First-principles data

MEAM (force field) run on Ti [#191] finished: volume = 18 Å³/atom [observed: Ti (P63/mmc): volume 17.66 Å³/atom (diffraction)]
PBEsol run on Ag [Fm-3m], at 20 GPa finished: lattice constant a = 3.896 Å, density = 12.12 g/cm³, mean distance to the nearest neighbour = 2.755 Å, shortest distance from Ag to its first shell of neighbours = 2.755 Å, longest distance from Ag to its first shell of neighbours = 2.755 Å, change in volume = -11.25 % [observed: Ag (Fm-3m) at ambient pressure: density 10.5 g/cm³ (pure); Ag (fcc, Fm-3m) at ambient pressure: a = 4.09 Å]
r2SCAN run on Cs2NaYBr6 [#225], using the Cs2NaYCl6 cell parameters finished: electron effective mass = 0.89 m_e
PBEsol run on ZnO [F-43m] (remark: without LO-TO splitting) finished: highest zone-center phonon = 385 cm-1 [observed: ZnO (P63mc): highest zone-centre phonon 552 cm⁻¹ (the silent B1 mode, at 10 K, by inelastic neutron scattering, on a single crystal)]
PW91 run on zinc-blende ZnS [#216] finished: volume = 20 Å³/atom [observed: volume 19.84 Å³/atom (diffraction)]
PBE run on RuZr3N4 [I4/mmm] finished: density of states within about 0.2 eV of the Fermi level = 0.401 states/eV per atom
SevenNet-0 (machine-learned potential) run on TiNi2Zr [#225] finished: volume = 15 Å³/atom
r2SCAN run on WGeTi [I4mm] finished: volume = 15 Å³/atom